Simulation summary

Task: estimate the HSE06+D3(BJ) result for orthorhombic InS (Pnnm).
Answer: theoretical E_gap 1.62 eV
When it is measured, the band gap is 2.11 eV (orthorhombic, single crystal, 10 K, optical absorption).